Calculations on orthorhombic GaSbTe (Pbam) with r²SCAN+D4 yield a shear modulus of 13 GPa and a Young's modulus of 31 GPa. With r2SCAN, we obtain for tetragonal Zr<sub>2</sub>MnGe<sub>2</sub>(310) surface (P4/mbm) a surface energy of 1.6 J/m2. Calculations on PrIr4Hg2B2 (P-31m, No. 162) with r2SCAN yield an energy of formation of -0.4 eV/atom. With HSE06, we obtain for orthorhombic La<sub>2</sub>HfTe<sub>4</sub>S (Pbam) a calculated band gap of 0.0 eV. Calculations on Ba8O(O2)7 (C2/m) with r2SCAN yield a shear modulus of 39 GPa and a Young's modulus of 99 GPa. Calculations on cubic Al<sub>16</sub>GeSb<sub>15</sub> (I-43m) with revTPSS yield a volume of 30 Å³/atom. Calculations on NiHf(BO3)2 (Pnn2) with r²SCAN+U yield a bulk modulus of 136 GPa. With r2SCAN, we obtain for orthorhombic Pt<sub>2</sub>NiGa (Pmmn) a volume of 14 Å³/atom. With HSE06, we obtain for tetragonal HgBeS<sub>2</sub> (I-42d) a calculated least direct gap of 2.49 eV and a calculated band gap with spin-orbit coupling of 2.49 eV. Calculations on ErSnTe (P4/nmm) with PBEsol yield a volume of 26 Å³/atom. In experiments on Ca3Ti2O7 (Cmc21), the band gap is 3.94 eV (single crystal, 300 K, optical absorption) and the density is 3.75 g/cm³ (annealed at 1200 C). Calculations on Ruddlesden-Popper Ca<sub>3</sub>Ti<sub>2</sub>O<sub>7</sub> with HSE06 yield a calculated least direct gap of 4.16 eV, a density of 3.83 g/cm³ and an energy above competing phases of 25 meV/atom. With HSE06, we obtain for TlO(NO3) (Aem2) a calculated band gap of 1.4 eV. Calculations on monoclinic BaIrAs<sub>2</sub>(100) surface (P2<sub>1</sub>/m) with r2SCAN yield a work function of 3.3 eV. With r2SCAN, we obtain for hexagonal K<sub>2</sub>Nb<sub>6</sub>P<sub>3</sub>S<sub>6</sub> (P-62m) a bulk modulus of 78 GPa. With r2SCAN, we obtain for the (100) surface of Cu3ZnAlSnO6 (C2) an ionization energy of 4.8 eV. Calculations on orthorhombic PrFeB<sub>4</sub> (Pbam) with r2SCAN yield a volume of 11 Å³/atom. Calculations on monoclinic K<sub>3</sub>Mo<sub>2</sub>O<sub>8</sub>(10-1) surface (C2/c) (on: anion) with r²SCAN+U yield an adsorption energy of H on an anion of -0.91 eV. With r2SCAN, we obtain for rhombohedral Lu<sub>2</sub>Zr<sub>11</sub>C<sub>12</sub> (R-3m) a volume of 14 Å³/atom. With r²SCAN+rVV10, we obtain for orthorhombic Ca<sub>3</sub>BiI<sub>3</sub> (Pmmm) a density of 4.56 g/cm³, an energy above competing phases of -9 meV/atom and a cohesive energy of 3.53 eV/atom. With HSE06 with spin-orbit coupling, we obtain for tetragonal sodium bismuth disulfide (NaBiS<sub>2</sub>) (P4<sub>1</sub>2<sub>1</sub>2) an excess of the least direct gap over the band gap by HSE06 with spin-orbit coupling of 0.00 eV and a narrowing of HSE06's band gap by spin-orbit coupling of 0.66 eV. With derived from HSE06, and from the study of self-trapping (r²SCAN, with the carrier's self-interaction removed), with any spin-orbit correction, we obtain for triclinic Dy<sub>16</sub>O<sub>23</sub>(O<sub>2</sub>) (P1) (remark: 4f levels left out) a calculated band gap, with any spin-orbit shift, less the depth of the self-trapped hole's level of 2.79 eV. With DD-RSH-CAM with spin-orbit coupling, we obtain for tetragonal Rb<sub>2</sub>MgHfO<sub>2</sub>F<sub>4</sub> (P4/mmm) a calculated band gap of 7.5 eV. Calculations on monoclinic Rh<sub>2</sub>FeGa (P2<sub>1</sub>) with r2SCAN yield an energy of formation of -0.4 eV/atom. Calculations on CsLiWO4 (Cc) with r2SCAN yield a calculated band gap of 5.3 eV. Calculations on rhombohedral NaCa<sub>3</sub>Sn<sub>8</sub>P<sub>8</sub> (R-3m) with r2SCAN yield a net moment of 0.0 μB/atom. Calculations on orthorhombic BeGeN<sub>2</sub> (Pna2<sub>1</sub>) with r²SCANh yield a net moment of 0.0 μB/atom. With r2SCAN, we obtain for tetragonal InBN<sub>2</sub>(110) surface (I-42d) a surface energy of 1.2 J/m2. Calculations on tetragonal K<sub>4</sub>Na<sub>4</sub>Tl<sub>3</sub>InAl<sub>4</sub>F<sub>24</sub> (P-42m) with r²SCAN+rVV10 yield a shear modulus of 28 GPa and a Young's modulus of 72 GPa. Calculations on hexagonal RbScTe<sub>2</sub> (P6<sub>3</sub>/mmc) with r²SCAN+rVV10 yield a density of 4.77 g/cm³, an energy above competing phases of -56 meV/atom and a cohesive energy of 3.99 eV/atom. Calculations on KVN2 (C2/c) with r²SCAN+rVV10 yield a bulk modulus of 37 GPa. With r²SCAN+U+rVV10, we obtain for Cs2Sc2Ti3O10 (C2/c) a density of 4.81 g/cm³ and an energy above competing phases of 55 meV/atom. Calculations on trigonal RbZr<sub>2</sub>OTe<sub>2</sub> (P-3m1) with r²SCAN+rVV10 yield a bulk modulus of 63 GPa.